{"compound": "inverse spinel Fe2NiO4", "space_group": "Imma", "method": "vdW-DF2", "spin magnetic moment of Ni [Bohr magnetons]": 1.40, "spin magnetic moment of Fe [Bohr magnetons]": 3.54, "experiment": "Fe2NiO4 (inverse spinel, Fd-3m): ordered moment = 2.22 μB (for Ni, neutron diffraction), ordered moment = 4.73 μB (for Fe, octahedral B site, neutron diffraction)"}
{"compound": "Ni3TeO6", "space_group": "R3", "method": "vdW-DF3-opt2", "spin magnetic moment of Ni [Bohr magnetons]": 1.46, "experiment": "ordered moment = 2.03 μB (for Ni, neutron powder diffraction)"}
{"compound": "rutile NiF2", "space_group": "P42/mnm", "method": "OFR2", "spin magnetic moment of Ni [Bohr magnetons]": 1.64, "experiment": "ordered moment = 2 μB (tetragonal, for Ni, 23 K)"}
{"compound": "antiperovskite CMgNi3", "method": "MS2", "spin magnetic moment of Ni [Bohr magnetons]": 0.27}
{"compound": "Heusler GaNi2V", "method": "DFT-r2SCAN", "spin magnetic moment of Ni [Bohr magnetons]": 0.00, "spin magnetic moment of V [Bohr magnetons]": 0.00}
{"compound": "Heusler MnNi2Sn", "method": "LAK", "spin magnetic moment of Ni [Bohr magnetons]": 0.50, "spin magnetic moment of Mn [Bohr magnetons]": 3.98}
{"compound": "nickel molybdenum oxide (Ni2Mo3O8)", "space_group": "P63mc", "method": "DFT-PBEsol", "spin magnetic moment of Ni [Bohr magnetons]": 1.37, "experiment": "ordered moment = 1.47 μB (hexagonal, polar honeycomb M2Mo3O8 type, single crystal, for Ni, 2 K, single-crystal neutron diffraction)"}
{"compound": "pyrite-type NiS2", "space_group": "Pa-3", "system": "geometry optimized with r2SCAN", "method": "PBEsol with its own U and V", "spin magnetic moment of Ni [Bohr magnetons]": 1.48, "experiment": "ordered moment = 1.17 μB (for Ni, 4.2 K, neutron powder diffraction)"}
{"compound": "Heusler InMnNi2", "method": "B3LYP", "spin magnetic moment of Ni [Bohr magnetons]": 0.56, "spin magnetic moment of Mn [Bohr magnetons]": 4.11, "experiment": "ordered moment = 0.2 μB (for Ni, 50 K, neutron powder diffraction), ordered moment = 3.7 μB (for Mn, 15 K, XMCD)"}
{"compound": "nickel tungsten oxide (NiWO4)", "space_group": "P2/c", "method": "DFT (LDA)", "spin magnetic moment of Ni [Bohr magnetons]": 1.32, "experiment": "ordered moment = 2.25 μB (single crystal, for Ni, single-crystal neutron diffraction)"}
{"compound": "LaNi12B6", "space_group": "Cmc21", "method": "AM05", "spin magnetic moment of Ni [Bohr magnetons]": 0.00}
{"compound": "NiNb2O6", "space_group": "Pbcn", "method": "r2SCAN+rVV10", "spin magnetic moment of Ni [Bohr magnetons]": 1.63}
{"compound": "tetragonal Ni3P", "method": "PBE0", "spin magnetic moment of Ni [Bohr magnetons]": 0.00}
{"compound": "millerite (NiS)", "space_group": "R3m", "method": "r2SCAN+D4", "spin magnetic moment of Ni [Bohr magnetons]": 0.29, "experiment": "NiS (phase not stated): ordered moment = 1.7 μB (for Ni, antiferromagnetic phase, absolute moment)"}
{"compound": "NiCO3", "space_group": "R-3c", "method": "vdW-DF2", "spin magnetic moment of Ni [Bohr magnetons]": 1.57, "experiment": "ordered moment = 1.9 μB (for Ni, at 4.5 K, by neutron diffraction, on a powder)"}
{"compound": "rock salt NiO", "method": "LAK", "spin magnetic moment of Ni [Bohr magnetons]": 1.63, "experiment": "ordered moment = 2 μB (rock salt, for Ni)"}
{"compound": "fcc Ni", "method": "HSEsol", "spin magnetic moment of Ni [Bohr magnetons]": 0.94, "experiment": "ordered moment = 0.62 μB (for Ni, neutron scattering)"}
{"compound": "Heusler Ni2HfAl", "space_group": "Fm-3m", "method": "DFT-PBEsol", "spin magnetic moment of Ni [Bohr magnetons]": 0.00}
{"compound": "nichromite (Cr2NiO4)", "method": "optB86b-vdW", "spin magnetic moment of Ni [Bohr magnetons]": 1.26, "spin magnetic moment of Cr [Bohr magnetons]": 2.23, "experiment": "Cr2NiO4 (Fddd): ordered moment = 1.83 μB (for Ni, 2 K, neutron powder diffraction), ordered moment = 1.49 μB (for Cr, 2 K, neutron powder diffraction)"}
{"compound": "Ni2SiO4", "space_group": "Fd-3m", "method": "DFT-r2SCAN", "spin magnetic moment of Ni [Bohr magnetons]": 1.66, "experiment": "Ni2SiO4 (Pnma): ordered moment = 2.08 μB (for Ni, the larger of two sites' moments, at 2 K, by neutron diffraction, on a powder)"}
{"compound": "monoclinic NaNiO2", "method": "rVV10", "spin magnetic moment of Ni [Bohr magnetons]": 0.72, "experiment": "ordered moment = 1 μB (monoclinic Jahn-Teller distorted layered structure, powder, for Ni, neutron diffraction)"}
{"compound": "1T-NiTe2", "space_group": "P-3m1", "method": "PBE0", "spin magnetic moment of Ni [Bohr magnetons]": 0.67}
{"compound": "Ni3S4", "space_group": "Fd-3m", "method": "r2SCAN+D4", "spin magnetic moment of Ni [Bohr magnetons]": 0.37}
{"compound": "L21 GaNi2Ti", "method": "DFT-PBE", "spin magnetic moment of Ni [Bohr magnetons]": 0.00, "spin magnetic moment of Ti [Bohr magnetons]": 0.00}
{"compound": "lanthanum nickel oxide (La4Ni3O10)", "space_group": "Cmce", "method": "revPBE+D3", "spin magnetic moment of Ni [Bohr magnetons]": 0.95}
{"compound": "barium nickel fluoride (BaNiF4)", "space_group": "Cmc21", "method": "HSE06+D3", "spin magnetic moment of Ni [Bohr magnetons]": 1.74, "experiment": "ordered moment = 1.96 μB (orthorhombic, for Ni, 4.2 K)"}
{"compound": "ilmenite-type NiO3Ti", "method": "revPBE", "spin magnetic moment of Ni [Bohr magnetons]": 1.52, "experiment": "ordered moment = 2.25 μB (ilmenite, for Ni)"}
{"compound": "CdCl2-type NiCl2", "space_group": "R-3m", "method": "AM05", "remark": "it relaxed far from the starting structure", "spin magnetic moment of Ni [Bohr magnetons]": 1.43, "experiment": "ordered moment = 2.11 μB (CdCl2 type, for Ni)"}
{"compound": "Fe2P-type Ni2P", "method": "HSEsol", "spin magnetic moment of Ni [Bohr magnetons]": 0.00}
{"compound": "CdCl2-type I2Ni", "space_group": "R-3m", "method": "RPBE", "spin magnetic moment of Ni [Bohr magnetons]": 1.31, "experiment": "ordered moment = 1.6 μB (for Ni, 4.2 K, neutron diffraction)"}
{"compound": "double perovskite Ba2NiO6W", "method": "vdW-DF3-opt2", "spin magnetic moment of Ni [Bohr magnetons]": 1.54, "experiment": "ordered moment = 2.3 μB (perovskite, for Ni, neutron diffraction)"}
{"compound": "intermetallic PrNi5", "space_group": "P6/mmm", "method": "HSEsol", "remark": "4f moments left out", "spin magnetic moment of Ni [Bohr magnetons]": 0.66}